Computed values

Formula	Symmetry	Method	Average volume per atom [Å³/atom]	lab value
monoclinic AgCo₂Pd	P2/m, no. 10	MACE-MPA-0 (machine-learned potential)	14.0	-
monoclinic Al₃In₃P₂Sb₄	Cm, no. 8	DFT-PBE	29.7	-
rhombohedral BiAlO3	R3c	DFT-PBEsol	11.0	-
orthorhombic F₂Sr	-	PET-MAD-S 1.6 (machine-learned potential)	14.8	F2Sr (Fm-3m): volume = 15.54 Å³/atom (diffraction)
vacancy-ordered double perovskite Rb2PtCl6	Fm-3m	DFT-PBE	29.6	volume = 26.82 Å³/atom (diffraction)
ScGaO3	Cm	SevenNet-l3i5 (machine-learned potential)	11.6	-
orthorhombic O₃S₃Y₄	Pnc2, no. 30	MACE-MPA-0 (machine-learned potential)	20.8	-
monoclinic Al₂GaN₄Sc	Cm, no. 8	DFT-r2SCAN	9.4	-